Computed values

Formula	Space group	Case	Method	Remark	Result	experiment
Ga6InAlP2As6	Cm, No. 8	shear strain of +2.25% between the [100] and [010] directions	DFT-LDA	-	average nearest-neighbor distance ⟨d_NN⟩ 2.400 Å; minimum distance from Al to its nearest neighbors 2.389 Å; d_max from Al to its first coordination shell 2.451 Å	-
Hf3TiN4	Pm-3m	+3% biaxial strain in the (001) plane	GGA-PBEsol	-	computed electronic band gap 0.00 eV	-
NiCo3Fe	R3m, No. 160	-	DFT-LDA	-	total magnetic moment per atom 1.57 μB/atom	-
SnTiPb2O6	P4/mmm, No. 123	-	AM05	-	mean atomic volume 12.8 Å3/atom	-
CoMn	P-6m2, No. 187	+3% uniaxial strain parallel to [0001]	DFT-LDA	-	mean atomic volume 9.9 Å3/atom	-
strontium titanate (SrTiO3)	Amm2, No. 38	-	SevenNet-l3i5 (machine-learned potential)	-	mean atomic volume 12.4 Å3/atom	SrTiO3 (Pm-3m): volume = 11.91 Å³/atom (diffraction)
ordered GaAs0.75Sb0.25	Pmm2, No. 25	-	GGA-PBE	-	mean atomic volume 25.4 Å3/atom	-
monoclinic tungsten diphosphide	-	-2.4% uniaxial strain parallel to [001]	DFT-LDA	-	mean atomic volume 14.2 Å3/atom	unstrained WP2 (C2/m): volume = 14.60 Å³/atom (diffraction)
TaZrC2	Pmm2, No. 25	-1.5% biaxial strain parallel to (001)	SevenNet-l3i5 (machine-learned potential)	-	mean atomic volume 11.9 Å3/atom	-
BiLi	P4/mmm, No. 123	-	CHGNet 0.3.0 (machine-learned potential)	-	min. optical phonon freq. at Γ (imag. as negative) 89.50 cm-1	-
VZrSb2Cl2	-	two-dimensional structure	AM05	doubtful: it includes the strain energy of another functional's geometry	E_form -0.71 eV/atom	-
molybdenum diselenide (MoSe2)	-	two-dimensional structure	r²SCAN	-	average two-dimensional elastic modulus E_2D 110.5 N/m	-
ReFePt2	Pmmm	-	GGA-PBEsol	not the ground state	total magnetic moment per atom 0.00 μB/atom	-
Ga4CoTh	Cmcm, No. 63	-3% uniaxial strain parallel to [001]	r²SCAN	doubtful: the k-mesh, or the interpolation on it, may be too coarse	average DOS within approximately ±0.4 eV of the Fermi level 0.384 states/eV per atom	-
Al4Ni2PtCo	I4/mmm, No. 139	-0.5% biaxial strain parallel to (001)	GGA-PBE	-	average DOS within approximately ±0.2 eV of the Fermi level 0.508 states/eV per atom; spin polarization near the Fermi level -22.73 %; largest local magnetic moment (spin contribution) 0.843 Bohr magnetons; elastic strain energy 0.389 meV per atom; mean in-plane stress (negative in compression) -0.791 GPa	-
In3P2Sb	P3m1, No. 156	-	PET-OMat-S (machine-learned potential)	-	E_form -0.14 eV/atom	-